DFT results

SnSiGe2 (No. 156), (0001) in-plane biaxial strain of +1%
functional: HSE06
theoretical E_gap: 0.00 eV

Sc2Sb (No. 129)
functional: optB86b-vdW
ΔEf: -0.82 eV/atom

Li2InAlS4 (No. 121)
functional: HSE06
maximum zone-centre vibrational frequency of the computational cell: 462.9 1/cm

Zr3SiO8 (No. 121)
functional: r²SCAN
lowest Γ-point phonon frequency excluding acoustic modes (imaginary reported as negative): 131.2 1/cm

wolframite indium orthotantalate, +1% biaxial strain in (001), no Poisson relaxation
functional: HSE06
theoretical Eg^dir: 5.437 eV
E(ε) − E(0): 3.137 meV atom⁻¹
average in-plane normal stress (+ tensile, − compressive): 4.070 GPa

TlInSe2O6F2 (Pm)
functional: r²SCAN
mean In–neighbor distance (7 nearest neighbors): 2.219 Å
mean Tl–neighbor distance (7 nearest neighbors): 2.261 Å

InSbSe4 (No. 12)
functional: PBEsol
bulk modulus: 44 GPa

ZnPtSn (No. 216), with the lattice vectors of MgPtSn
functional: PBEsol
electron-phonon mass enhancement parameter λ: 0.508
electronic MFP λe (T = 300 K): 9.513 nm

Fe2Ga (I4/mcm)
functional: r²SCAN
crystal density: 7.698 g/cm3
nearest-neighbor distance averaged over all atoms: 2.381 Å
cell length a: 5.653 Å
c lattice constant: 4.899 Å
mean distance between the gallium site and the 10 closest atoms: 2.478 Å

TiB3 (No. 12)
functional: HSE06
ΔEf: -0.58 eV/atom

In4Ga2P3As3 (No. 156), P = 4 GPa
functional: GW (G0W0 from HSE06)
theoretical Eg^dir: 1.266 eV

cinnabar-type mercury(II) telluride
functional: PET-OMAD-S (machine-learned potential)
Hill-averaged shear modulus GH: 13.11 GPa
isotropic Young's modulus in the Voigt–Reuss–Hill (VRH) scheme: 34.59 GPa
elastic stiffness coefficient c11: 45.84 GPa
elastic stiffness coefficient c12: 18.54 GPa
elastic stiffness coefficient c13: 27.59 GPa
elastic stiffness coefficient c33: 52.26 GPa
lab value: HgTe (F-43m): shear modulus 14.7 GPa, Young's modulus 39.4 GPa (290 K, Hill average from single-crystal stiffnesses)

BaAu2SiTe3Se (No. 8)
functional: PBEsol
theoretical E_gap: 0.32 eV

CaSn2Te3 (No. 164)
functional: TPSS
ΔEf: -0.77 eV/atom

LaPtI (No. 164), +2.25% biaxial strain in (0001), no Poisson relaxation
functional: rev-vdW-DF2
E(ε) − E(0): 8.790 meV atom⁻¹
average in-plane normal stress (+ tensile, − compressive): 1.866 GPa

Ge3S5Se (No. 8), (001) in-plane biaxial strain of +1%
functional: r2SCAN+rVV10
cell length a: 13.46 Å
length of lattice vector b: 3.480 Å
c lattice constant: 8.375 Å
crystal density: 4.085 g/cm3
nearest-neighbor distance averaged over all atoms: 2.406 Å
distance from selenium to the closest atom in its first coordination shell: 2.519 Å

LiIn2PS2 (No. 119)
functional: vdW-DF-cx
theoretical E_gap: 1.14 eV

Gd2ScInO (No. 123)
functional: HSE06
remark: not the ground state
mean atomic volume: 21.3 Å³/atom

Na2AcLuSe4 (P2/m)
functional: r²SCAN
theoretical Eg^dir: 2.502 eV

AlLaZnIn2 (I-4m2), on the lattice of MgLaZnIn2
functional: PBEsol
electronic density of states near the Fermi level (within about 0.2 eV): 0.477 states/eV per atom
Drude plasma energy ħω_p averaged over directions: 3.762 eV
intraband plasma energy for polarisation parallel to the basal plane: 3.675 eV
c-axis Drude plasma frequency: 3.929 eV
⟨ρλ⟩ (orientational average): 19.70 10⁻¹⁶ Ω m²
basal-plane resistivity scaling figure of merit (ρ0λ): 21.51 10⁻¹⁶ Ω m²

Mg2OS (No. 59), P = 4 GPa
functional: PBEsol
lowest Γ-point phonon frequency excluding acoustic modes (imaginary reported as negative): 123.6 1/cm
average κL at 300 K: 11.51 W/(m K)
κl,avg (300 K, no isotope scattering): 11.96 W/(m K)

Pb3ZnSTe3 (Amm2)
functional: LDA
ΔEf: -0.35 eV/atom

Zn2RuGa3 (No. 166)
functional: PBEsol
lowest Γ-point phonon frequency excluding acoustic modes (imaginary reported as negative): -81.68 1/cm

SnGe3Si6 (No. 44), (100) in-plane biaxial strain of -3%
functional: PET-MAD-S 1.6 (machine-learned potential)
lowest Γ-point phonon frequency excluding acoustic modes (imaginary reported as negative): 55.98 1/cm

InAl3P4 (No. 156)
functional: GFN1-xTB (tight binding)
remark: without LO-TO splitting
ω_max(Γ): 402 1/cm

Fr2RbH3 (I4/mmm), -2% biaxial strain in the (100) plane
functional: r²SCAN
static dielectric constant κ: 10.0

Fr2Ag3I2Br3 (No. 12)
functional: PBEsol
lowest Γ-point phonon frequency excluding acoustic modes (imaginary reported as negative): -40.08 1/cm
one-third of the trace of the high-frequency dielectric tensor: 4.234
static refractive index n(0) averaged over directions: 2.058

Mg3HgSe4 (No. 215)
functional: LDA
ΔEf: -0.98 eV/atom

Ti3C2 (P-3m1)
functional: TM
electronic density of states near the Fermi level (within about 0.2 eV): 0.649 states/eV per atom

VAu4 (I4/mmm), +3% biaxial strain in the (001) plane
functional: r²SCAN
lowest Γ-point phonon frequency excluding acoustic modes (imaginary reported as negative): 50.52 1/cm

TaHf4VC3 (No. 156)
functional: r²SCAN
net magnetic moment μ: 0.16 μB per atom

zinc metasilicate (ZnSiO3) (No. 221)
functional: RPA@r2SCAN
ΔEf: -2.01 eV/atom
lab value: ZnSiO3 (phase not stated): formation enthalpy -1260 kJ/mol, or -2.612 eV/atom (298 K)